Simulation summary

DD-r2SCANH with spin-orbit coupling gives cubic Ag₃VSe₄ in P4̄3m a theoretical band gap of 1.80 eV. r2SCAN+rVV10 predicts that monoclinic SnNb₂AsO₇F in Pc has a theoretical band gap of 2.06 eV. hybrid DFT (HSE06) gives NaLiMgSnSe4 in P21 a theoretical band gap of 2.78 eV. DFT (r2SCAN) predicts that rhombohedral Sc₂Zr₇N₁₀ in R3̄m has a theoretical band gap of 0.00 eV. DFT (r2SCAN) gives orthorhombic LiAlSiO₄ in Pnma a theoretical band gap of 6.47 eV. DFT (r2SCAN) gives LuY2CuO6 in P2/c a theoretical band gap of 0.79 eV. DD-r2SCANH with spin-orbit coupling predicts that monoclinic Ca₃MoO₆ in P2₁/c has a theoretical band gap of 4.61 eV. Experimentally, BaCd2As2 (P-3m1) has a band gap of 0.73 eV (powder, photoluminescence). hybrid DFT (HSE06) predicts that tetragonal BaCd₂As₂ in I4/mmm has a theoretical band gap of 0.43 eV. hybrid DFT (HSE06) predicts that Ti6C2N in P42/mnm has a theoretical band gap of 0.00 eV. r2SCANh predicts that triclinic Cu₈HgCd₁₅In₇BS₃₂ in P1 has a theoretical band gap of 1.28 eV. hybrid DFT (HSE06) gives monoclinic Ag₃SbSe₂S₂ in C2 a theoretical band gap of 1.08 eV. HSEsol predicts that Mg17Zn5Ga2Se24 in Pm has a theoretical band gap of 0.81 eV. Measurements on TiS2 (P-3m1) find a band gap of 0.3 eV (CdI2 type, single crystal). hybrid DFT (HSE06) predicts that 1T-titanium(IV) sulfide has a theoretical band gap of 0.48 eV. hybrid DFT (HSE06) gives Zn16Ge16AsN31 in P1 a theoretical band gap of 2.48 eV. When AgSbO3 (Fd-3m) is measured, the band gap is 2.3 eV (powder, spectroscopic ellipsometry). hybrid DFT (HSE06) gives cubic AgSbO₃ (silver antimonate) in Fd3̄m a theoretical band gap of 2.11 eV. HSEsol gives Cs17Pr18CuS36 in P3m1 (remark: 4f levels left out) a theoretical band gap of 2.84 eV.